We ran r2SCAN on alpha-oxygen (O) (input structure in space group C2/c) and found that its net magnetic moment is 1.00 μB per atom.
When LaZr (Pm-3m, #221) is calculated with HSEsol (remark: doubtful), the density of states within about 0.2 eV of the Fermi level is 0.996 states/eV per atom and the mean Fermi velocity is 3.783 10⁵ m/s.
As measured, unstrained RhSn (P213) has a volume of 16.90 Å³/atom (diffraction). We ran SevenNet-l3i5 (machine-learned potential) on RhSn (Pnma, #62) (biaxial ε_∥ = +2.4%, (100) plane) (remark: doubtful: it relaxed to a cell whose proportions differ from the given one's by over 8%) and found that its volume is 19.4 Å³ per atom.
When GdSn3 (P4/mmm) is calculated with LDA (VWN), the density of states within about 0.4 eV of the Fermi level is 0.936 states/eV per atom and the largest spin moment on one atom is 6.858 μB.
We ran r2SCAN on MnFe2Co4Pt2 (P3m1, #156) (biaxial ε_∥ = -1%, (0001) plane) and found that its net magnetic moment is 1.88 μB per atom.
When C10H12P2O8S2 (P-1, #2) is calculated with LDA (remark: doubtful: it includes the strain energy of another functional's geometry), the formation energy is -0.41 eV per atom.
When Au3InSb2 (Cmcm, #63) is calculated with HSE06, the calculated band gap is 0.00 eV.
When K2MoOCl5 (I4mm, #107) (-3% strain applied along the [100] axis) is calculated with ωB97X, the net magnetic moment is 0.11 μB per atom.
We ran GW (G0W0 from r²SCAN) on W3MoO12 (I4mm, #107) (-1.2% strain applied along the [100] axis) and found that its calculated band gap is 1.13 eV.
When Fe6PtPd (Fm-3m, #225) (+1.5% strain applied along the [001] axis) is calculated with EAM (force field), the energy relative to the unstrained cell is 0.476 meV/atom and the uniaxial stress, positive in tension is 0.886 GPa.
When Ga2Al4P3Sb3 (Pmm2, #25) is calculated with r2SCAN (remark: doubtful), the mean electron effective mass is 0.19 electron masses.
We ran HSE06+D3(BJ) on C34H20F4O2 (P-1) (at 1.5 GPa) (remark: doubtful) and found that its mean electron effective mass is 2.56 electron masses.